formula & symmetry & case & measured & functional & elastic Debye temperature [K] \\
\hline
La$_{2}$MgSiO$_{6}$ & R-3 & - & - & DFT (PBEsol) & 455.4 \\
ordered Hf$_{0.5}$Ti$_{0.5}$O$_{2}$ & Cmmm & - & - & hybrid DFT (HSE06) & 607.8 \\
AlLuB$_{2}$O$_{6}$ & R-3 & - & - & DFT (PBEsol) & 636.9 \\
Al6N5Sb & R3 & - & - & DFT (r2SCAN) & 648.3 \\
CaC$_{2}$-II & - & in the EuC$_{2}$ lattice & - & DFT (r2SCAN) & 305.7 \\
Ti3Pt2NiSi3 & P3m1 & - & - & DFT (PBEsol) & 418.9 \\
Ca$_{3}$SeTe$_{2}$ & P-3m1 & - & - & DFT (r2SCAN) & 279.4 \\
CaPdNi intermetallic & Imma & - & - & DFT (PBEsol) & 340.6 \\
HfPt2Ni & I4/mmm & - & - & DFT (PBEsol) & 322.0 \\
V$_{2}$CrTi intermetallic & P4/mmm & - & - & DFT (PBEsol) & 344.5 \\
Sr2AsBr & R-3m & on the lattice of Sr2AsCl & - & hybrid DFT (HSE06) & 232.5 \\
InPS$_{2}$Se$_{2}$ & P1 & - & - & hybrid DFT (HSE06) & 193.6 \\
Ru2Ta2C3 & C2/m & - & - & DFT (r2SCAN) & 464.2 \\
GaCu2Ag & P4/mmm & - & - & DFT (PBEsol) & 242.8 \\
Pt$_{3}$SiGe$_{4}$ & Pm & - & - & DFT (PBEsol) & 249.1 \\
K2Li2HfS4 & C2/m & on the lattice of K2Li2HfSe4 & - & hybrid DFT (HSE06) & 242.3 \\
TiO2 & Fd-3m & - & TiO2 (rutile, P42/mnm): Debye temperature = 752 K (350 to 700 K, calorimetric, average from high-temperature heat capacity, heat capacity Debye fit) & PBEsol+D3(BJ) & 352.6 \\
ZrHf2S & Cmcm & - & - & DFT (PBEsol) & 307.0 \\
LiCd$_{2}$InSe$_{4}$ (lithium cadmium indium selenide) & I-42m & - & - & DFT (PBEsol) & 185.5 \\
SnSe2 & Pbca & - & SnSe2 (1T, CdI2-type, P-3m1): Debye temperature = 180 K (powder, calorimetric, low-temperature heat capacity) & DFT (PBEsol) & 87.55 \\
Li$_{4}$HfS$_{4}$ (lithium hafnium sulfide) & I-42m & - & - & DFT (PBEsol) & 259.2 \\
Co$_{3}$Al$_{2}$B$_{2}$ (cobalt aluminum boride) & Cmmm & - & - & DFT (r2SCAN) & 644.9 \\
SnCdGePAs & P1 & - & - & DFT (r2SCAN) & 266.9 \\
BaLi2Ga & R-3m & - & - & vdW-DF-C09 & 188.8 \\
ZnLiBN$_{2}$ & I-4m2 & - & - & hybrid DFT (HSE06) & 462.7 \\
BaSrRhH$_{5}$ (barium strontium rhodium hydride) & Imm2 & - & - & DFT (PBEsol) & 296.7 \\
CoNiCu & I4mm & - & - & EAM (force field) & 418.6 \\
Cd$_{2}$MgS$_{3}$ (cadmium magnesium sulfide) & Cc & - & - & DFT (PBEsol) & 244.7 \\
MgCd3Se3Te & P3m1 & - & - & DFT (r2SCAN) & 186.4 \\
Ni$_{2}$Cu$_{7}$ intermetallic & Immm & - & - & DFT (PBEsol) & 400.3 \\
Ag3NbSeTe3 & R3m & - & - & DFT (PBEsol) & 152.8 \\
ordered Mg$_{0.5}$Cd$_{0.5}$Te & P-4m2 & - & - & WC & 164.2 \\